Na3Ca2TaO6 (Fddd), S substituting for O (site 1 of 2), 1 in 12
functional: r2SCAN meta-GGA
calculated widest DOS gap near the Fermi level EF: 3.863 eV
calculated HOMO-LUMO energy gap ΔEHL: 3.863 eV

Cs2O3Zr (Cmcm), Vac(Cs)⁰, simulation box of 36 atoms
functional: vdW-DF2
calculated widest DOS gap near the Fermi level EF: 3.965 eV
calculated HOMO-LUMO energy gap ΔEHL: 0.000 eV

Bi2FO9Rb2Sr4 (Pmmm), dopant pair: middle
functional: r2SCAN meta-GGA
calculated widest DOS gap near the Fermi level EF: 1.096 eV

n = 2 Ruddlesden–Popper O7Sr3Ti2, Sb(Ti), site fraction 1/8
functional: DFT (PBEsol)
remark: doubtful: the moment doesn't fit the electron count, so bands are partly filled on this k-mesh
calculated widest DOS gap near the Fermi level EF: 2.201 eV
calculated HOMO-LUMO energy gap ΔEHL: 0.000 eV
experiment: undoped O7Sr3Ti2 (layered perovskite, I4/mmm): band gap = 3.2 eV

Bi2MnS4 (P-1)
functional: HSE06 hybrid DFT
remark: not the ground state
calculated widest DOS gap near the Fermi level EF: 2.000 eV
calculated HOMO-LUMO energy gap ΔEHL: 2.000 eV
largest atomic spin magnetic moment: 4.581 Bohr magnetons

La5NO2S4 (P-1), As substituting for N, 1 in 4
functional: DFT (PBEsol)
calculated widest DOS gap near the Fermi level EF: 1.045 eV
calculated HOMO-LUMO energy gap ΔEHL: 1.045 eV

Br2Cl2Hf (P2/c), Bi(Hf), site fraction 1/6
functional: rVV10
calculated widest DOS gap near the Fermi level EF: 3.021 eV
calculated HOMO-LUMO energy gap ΔEHL: 0.000 eV

CN4Si2 (Aea2), Ge(C), site fraction 1/4
functional: HISS+SOC
calculated widest DOS gap near the Fermi level EF: 4.968 eV
calculated HOMO-LUMO energy gap ΔEHL: 4.968 eV

chalcopyrite BCuS2, As(Cu), 25% As substitution
functional: HSE06 hybrid DFT
calculated widest DOS gap near the Fermi level EF: 1.676 eV
calculated HOMO-LUMO energy gap ΔEHL: 1.676 eV
experiment: BCuS2 (I-42d): optical gap = 3.61 eV (at an unstated temperature, by diffuse reflectance, on a powder)

MgCdZn6O8 (P3m1)
functional: HSE06 hybrid DFT
calculated widest DOS gap near the Fermi level EF: 2.454 eV
calculated HOMO-LUMO energy gap ΔEHL: 2.454 eV

spinel GeNi2O4, Ta(Ge), site fraction 1/4
functional: HSE06 hybrid DFT
remark: doubtful: the moment doesn't fit the electron count, so bands are partly filled on this k-mesh
calculated widest DOS gap near the Fermi level EF: 3.620 eV
calculated HOMO-LUMO energy gap ΔEHL: 0.000 eV
M_tot per cell: 15.25 Bohr magnetons
largest atomic spin magnetic moment: 1.708 Bohr magnetons

baddeleyite-type TiO2 (P21/c), As substituting for Ti, 12.5% As
functional: DD-PBE0
remark: doubtful: a missing or small moment may come from starting with too little spin, or none
calculated widest DOS gap near the Fermi level EF: 2.077 eV
calculated HOMO-LUMO energy gap ΔEHL: 0.000 eV
M_tot per cell: 0.000 Bohr magnetons
largest atomic spin magnetic moment: 0.000 Bohr magnetons
experiment: undoped TiO2 (phase not stated): band gap = 3.0 eV (298 K)